{"formula": "MnIn8(PF6)7F6", "sg": "P1", "case": "(011) surface plane", "xc": "r²SCAN", "remark": "perhaps lowered by a distortion", "surface energy [J m⁻²]": 0.21}
{"formula": "bismuth tin sulfide Bi2Sn2S5", "sg": "P-3m1", "xc": "HSE06+D3", "V/N [Å^3/atom]": 24.2}
{"formula": "Fe3Al", "sg": "Fm-3m", "case": "(110) surface", "xc": "RPBE", "remark": "on (110), next to Fe", "dissociative adsorption barrier of gas-phase N2 (RPBE) [eV]": 1.00, "RPBE activation energy for N2* dissociation [eV]": 1.35, "N2 dissociation TS energy (RPBE) [eV]": 1}
{"formula": "barium niobium oxide Ba2Nb5O9", "sg": "P4/mmm", "xc": "r²SCAN", "V/N [Å^3/atom]": 13.4, "expt.": "volume 13.29 Å³/atom (diffraction)"}
{"formula": "thorium mercury carbide Th2HgC", "sg": "R3m", "case": "(0001) surface plane", "xc": "RPA, on RPBE's structures", "CO adsorption energy (RPA) [eV]": -1.58}
{"formula": "lanthanum iron copper antimonide La16FeCu15Sb32", "sg": "I-42m", "xc": "r²SCAN+rVV10", "calculated density [g/cm³]": 7.46, "formation energy with respect to competing phases [meV/atom]": 7, "cohesive energy [eV per atom]": 4.33, "DOS(EF) [per eV per atom]": 0.26}
{"formula": "strontium vanadium tungsten nitride Sr32V7WN32", "sg": "P1", "xc": "r²SCAN", "formation energy from the elements [eV per atom]": -1.10}
{"formula": "Ti3O3N2", "sg": "Cmcm", "xc": "HSE06", "theoretical band-gap energy [eV]": 2.78}